Simulation summary

| Formula | Symmetry | Case | Theory | Remark | Result | experiment |
|---|---|---|---|---|---|---|
| 4H-I2Pb | - | Bi_Pb, 12.5% Bi-doped | rSCAN | doubtful: the moment doesn't fit the electron count, so bands are partly filled on this k-mesh | theoretical maximum bandgap in the neighbourhood of the Fermi energy 1.968 eV; theoretical gap between the highest occupied and lowest unoccupied levels 0.000 eV | I2Pb (P63mc): band gap = 2.46 eV (nanostructure, 6 nm, band-edge photoluminescence peak wavelength) |
| Rb3NbSe3Te | R3m | - | DFT-HSE06 | - | theoretical maximum bandgap in the neighbourhood of the Fermi energy 2.596 eV; theoretical gap between the highest occupied and lowest unoccupied levels 2.596 eV | - |
| GaI2 | C2 | neutral I vacancy (site 2 of 2), 48-atom cell | DFT-HSE06 | - | theoretical maximum bandgap in the neighbourhood of the Fermi energy 1.422 eV; theoretical gap between the highest occupied and lowest unoccupied levels 1.422 eV; cell spin magnetic moment 1 μ_B; max. atomic spin moment ms 0.299 μ_B | - |
| rhombohedral AlBiO3 | - | P_Al, 7.14% P-doped | DFT-HSE06 | - | theoretical maximum bandgap in the neighbourhood of the Fermi energy 3.916 eV; theoretical gap between the highest occupied and lowest unoccupied levels 0.000 eV | - |
| kesterite Cu2GeTe4Zn | - | - | r2SCAN+D3(BJ) | - | theoretical maximum bandgap in the neighbourhood of the Fermi energy 0.245 eV; theoretical gap between the highest occupied and lowest unoccupied levels 0.060 eV | - |
| Ba2O6SbSc | Fm-3m, no. 225 | P_O, 1/24 substitution | RS-DDH | doubtful: the run may have ended in a false, metastable or unconverged electronic or spin state | theoretical maximum bandgap in the neighbourhood of the Fermi energy 2.839 eV; theoretical gap between the highest occupied and lowest unoccupied levels 0.000 eV | undoped Ba2O6SbSc (Fm-3m): band gap = 4.2 eV (powder, diffuse reflectance) |
| Ca2Se4Sn | Cmmm, no. 65 | - | DFT (LDA) | - | theoretical maximum bandgap in the neighbourhood of the Fermi energy 0.679 eV; theoretical gap between the highest occupied and lowest unoccupied levels 0.258 eV | - |
| Al2As3Ga | Cmc2_1, no. 36 | - | r2SCAN0 | - | theoretical maximum bandgap in the neighbourhood of the Fermi energy 2.914 eV; theoretical gap between the highest occupied and lowest unoccupied levels 2.914 eV | - |
| ordered Cd0.75Zn0.25S0.25Te0.75 | Amm2, no. 38 | - | DFT-HSE06 | - | theoretical maximum bandgap in the neighbourhood of the Fermi energy 0.848 eV; theoretical gap between the highest occupied and lowest unoccupied levels 0.848 eV | - |
| AuBiRb2 | Cmcm, no. 63 | Pt_Au, 1/8 substitution | PBE0 | doubtful | theoretical maximum bandgap in the neighbourhood of the Fermi energy 1.181 eV | - |
| F6GaNb | P312, no. 149 | W_Nb, 1/6 substitution | DFT-HSE06 | - | theoretical maximum bandgap in the neighbourhood of the Fermi energy 2.120 eV; theoretical gap between the highest occupied and lowest unoccupied levels 1.204 eV; cell spin magnetic moment 1 μ_B; max. atomic spin moment ms 0.821 μ_B | - |
| CrCsTe2 | R3m, no. 160 | neutral Cr_Te (site 1 of 2), supercell size: 28 atoms | DFT-HSE06 | doubtful | theoretical maximum bandgap in the neighbourhood of the Fermi energy 0.447 eV | - |
| scheelite-type YVO4 | I41/a | Te substituting for Y, 1 in 4 | DFT-HSE06 | - | theoretical maximum bandgap in the neighbourhood of the Fermi energy 2.364 eV; theoretical gap between the highest occupied and lowest unoccupied levels 2.364 eV; cell spin magnetic moment 1 μ_B; max. atomic spin moment ms 0.787 μ_B | undoped YVO4 (I41/amd): band gap = 3.8 eV |
| CsTe3YZn | Cmcm, no. 63 | Ni_Zn, 1/6 substitution | r2SCANh | doubtful | theoretical maximum bandgap in the neighbourhood of the Fermi energy 1.237 eV | - |
| CdZn3Te4 | R3m | Ga substituting for Cd, 1 in 4 | DFT-HSE06 | - | theoretical maximum bandgap in the neighbourhood of the Fermi energy 1.262 eV; theoretical gap between the highest occupied and lowest unoccupied levels 0.000 eV | - |
| YSc4InN6 | P-3m1 | neutral Sc vacancy (site 2 of 2), 36-atom cell | HISS | doubtful: the run may have ended in a false, metastable or unconverged electronic or spin state | theoretical maximum bandgap in the neighbourhood of the Fermi energy 1.400 eV | - |
| BaO4Y2 | Cmcm, no. 63 | neutral Vac_O (next to 3 Y), supercell size: 28 atoms | r2SCAN+D3(BJ) | - | theoretical maximum bandgap in the neighbourhood of the Fermi energy 3.160 eV; theoretical gap between the highest occupied and lowest unoccupied levels 0.131 eV | - |
| KLaSiS4 | P21 | neutral H interstitial, 28-atom cell | MS1 | - | theoretical maximum bandgap in the neighbourhood of the Fermi energy 3.306 eV; theoretical gap between the highest occupied and lowest unoccupied levels 0.000 eV | - |
| O6SbScSr2 | I4/m, no. 87 | - | LAK | - | theoretical maximum bandgap in the neighbourhood of the Fermi energy 4.761 eV; theoretical gap between the highest occupied and lowest unoccupied levels 4.761 eV | - |
| Mg2SiO4 | Fd-3m | Co substituting for Si, 1 in 8 | PBEsol+U | - | theoretical maximum bandgap in the neighbourhood of the Fermi energy 2.710 eV; theoretical gap between the highest occupied and lowest unoccupied levels 1.475 eV | undoped Mg2SiO4 (forsterite, Pnma): band gap = 8.8 eV (298 K, approximate value) |
| chalcopyrite CuInS2 | I-42d, no. 122 | Ge_Cu, 1/8 substitution | DFT-r2SCAN | - | theoretical maximum bandgap in the neighbourhood of the Fermi energy 0.499 eV; theoretical gap between the highest occupied and lowest unoccupied levels 0.000 eV | undoped CuInS2 (chalcopyrite, I-42d): band gap = 1.55 eV |
| ordered AgBS0.5Se1.5 | C2, no. 5 | Te_Se (site 1 of 2), 1/12 substitution | RS-DDH | - | theoretical maximum bandgap in the neighbourhood of the Fermi energy 2.350 eV; theoretical gap between the highest occupied and lowest unoccupied levels 2.350 eV | - |
| ordered ZnS0.25Te0.75 | R3m, no. 160 | - | LC-ωPBE | - | theoretical maximum bandgap in the neighbourhood of the Fermi energy 5.895 eV; theoretical gap between the highest occupied and lowest unoccupied levels 5.895 eV | - |
| Pb6SSe3Te2 | Pmm2, no. 25 | Sn_Pb (site 2 of 6), 1/12 substitution | DFT-r2SCAN | - | theoretical maximum bandgap in the neighbourhood of the Fermi energy 0.562 eV; theoretical gap between the highest occupied and lowest unoccupied levels 0.562 eV | - |